D022 niobium trialuminide
functional: DFT-PBEsol
density of states within about 0.2 eV of the Fermi energy: 0.133 states/eV per atom
G_Hill: 110.2 GPa
Hill-averaged Young's modulus: 259.2 GPa
C11: 257.1 GPa
C12: 101.5 GPa
C13: 50.23 GPa

B2NP (space group P3m1)
functional: PET-OMAD-S (machine-learned potential)
softest optical mode frequency at q = 0 (negative if unstable): 269.8 cm-1

B1 hafnium monocarbide
functional: DFT-PBEsol
incompressibility: 255 GPa
measured: bulk modulus = 242 GPa (B1 NaCl, 298 K)

hcp magnesium metal
functional: PET-OMAD-S (machine-learned potential)
volume per atom: 22.4 A^3/atom
measured: volume = 23.24 Å³/atom (diffraction)

zinc-blende InP (space group F-43m), -1.5% biaxial strain in the (111) plane
functional: DFT-PBEsol
incompressibility: 74 GPa
measured: unstrained InP (zincblende, F-43m): bulk modulus = 71.1 GPa (single crystal, 300 K, from measured elastic constants, ultrasonic wave velocities)

fluorite-type lanthanum dihydride
functional: DFT-PBEsol
density of states within about 0.2 eV of the Fermi energy: 0.319 states/eV per atom
Fermi velocity averaged over the Fermi surface: 5.061 10⁵ m/s
intraband plasma frequency ω_p (isotropic average): 3.932 eV
product of resistivity and electron mean free path, averaged over directions: 16.83 10⁻¹⁶ Ω m²
measured: LaH2 (Fm-3m): plasma energy = 3.88 eV (film, ellipsometry)

dolomite (CaMgC₂O₆)
functional: DFT-PBEsol
calculated energy gap: 5.07 eV

cubic RuPtAgGa (space group F4̄3m, cubic)
functional: rVV10
E_form: 0.04 eV atom⁻¹